First-principles data

The (001) surface of YCo4Sn6 (I-42m) (9.3 Å film) was studied in r²SCAN, where its theoretical band gap E_g equals 0.00 eV.

Within r²SCAN, TiAg8 (I4/mmm, tetragonal) is found to have a net magnetic moment μ of 0.21 μ_B/atom.

Within PBEsol, the (10-10) face of TiMn2O6 (P-31m, trigonal) (thickness t = 4.1 Å) (remark: not the ground state; doubtful) is found to have a surface energy σ of 2.14 J/m².

Mo substituting for V in VSiSb (P4/nmm) (1 in 8) was studied in r²SCAN, where its near-Fermi-level density of states (DOS, window half-width ≈ 0.4 eV) equals 0.243 states/eV per atom.

Within r²SCAN, the (110) surface of MnP-type IrSi (Pnma) (5.6 Å film) is found to have a work function of 4.88 eV. Experimentally, IrSi (Pnma) has a work function of 5.08 eV (photoemission in UHV).

The (100) face of Co3Pt4Ni (I4/mmm, tetragonal) (thickness t = 9.4 Å) was studied in HSE06, where its near-Fermi-level density of states (DOS, window half-width ≈ 0.2 eV) equals 0.292 states/eV per atom, its spin polarisation near the Fermi level equals -16.04 % and its largest local magnetic moment (spin contribution) equals 2.661 μ_B.

Within r²SCAN, ordered AlAs0.8Sb0.2 (Imm2, orthorhombic) is found to have a Debye characteristic temperature from elastic data of 379.4 K.

InSiS3 (P-31m) was studied in r2SCAN+D3(BJ), where its heat of formation equals -0.80 eV per atom.

The (010) surface of OsTe2 (Pnnm) (16.0 Å film) was studied in PBEsol, where its surface energy σ equals 1.27 J/m².

Within r²SCAN, a neutral Co vacancy defect (next to 6 Co, 7 Ga and 1 Sn) in Co4Ga3Sn (R-3m, rhombohedral) (32-atom simulation cell) (remark: doubtful) is found to have a mean outward NN displacement Δr around the defect of -0.016 Å and a maximum change in position of a host atom of 0.182 Å.

Within HISS, the (010) face of K2PbSSe (P2_1/m, monoclinic) (thickness t = 10.8 Å) is found to have a theoretical band gap E_g of 2.25 eV.

ordered InP0.75As0.25 (Pmm2, orthorhombic) was studied in r2SCAN+SOC, where its theoretical largest E_g near the Fermi energy equals 0.712 eV and its theoretical HOMO-LUMO energy gap ΔE_HL equals 0.712 eV.

Within HSE06+D3(BJ), Br incorporated on the S sublattice (site 2 of 3) in PtTa2S6 (C2/m, monoclinic) (substitution level 1/18) is found to have a substitution energy of 0.55 eV.

SrHfIr2Al (I-4m2, tetragonal) was studied in GAM, where its near-Fermi-level density of states (DOS, window half-width ≈ 0.4 eV) equals 0.534 states/eV per atom.

The (010) face of La2PtCuGe4 (Amm2, orthorhombic) (thickness t = 4.3 Å) was studied in N12, where its near-Fermi-level density of states (DOS, window half-width ≈ 0.2 eV) equals 0.551 states/eV per atom.

Within HSE06, Hf substituting for Zn in ZnSnSb2 (I-42d) (1 in 8) (remark: doubtful: it includes the strain energy of another functional's geometry) is found to have a substitution energy of 1.79 eV.

Within HSE06, MoNiAs (P-62m, hexagonal) is found to have a theoretical band gap E_g of 0.00 eV.

Within PBEsol, a neutral Be vacancy defect (10-fold site) in Be17Hf2 (R-3m, rhombohedral) (supercell of 38 atoms, under beryllium-rich conditions) is found to have a formation energy E_f of 1.95 eV.

Ir2Si (Pnma) was studied in PBEsol, where its cell volume per atom equals 13.3 Å³ per atom.

A sheet of H3OBr (R3m) (3 layers) was studied in r2SCAN+rVV10, where its energy of cleavage equals 0.26 J/m².

ScAlV2O8 (I-4m2) was studied in HSE06, where its heat of formation equals -2.74 eV per atom.

The (010) face of TaIr2 (Cmmm, orthorhombic) (thickness t = 18.0 Å) was studied in BLYP (remark: doubtful: it includes the strain energy of another functional's geometry), where its surface energy σ equals 2.66 J/m².

Within HSE12s+SOC, an atomically thin sheet of In5Ga3Te2Se6 (Cm, monoclinic) (layer count 1) is found to have a theoretical minimum direct band gap of 2.326 eV.

Within PBEsol, a neutral I vacancy defect (site 2 of 4) in Tl2ZnI4 (P2_1, monoclinic) (28-atom simulation cell) is found to have a theoretical largest E_g near the Fermi energy of 2.385 eV and a theoretical HOMO-LUMO energy gap ΔE_HL of 0.000 eV.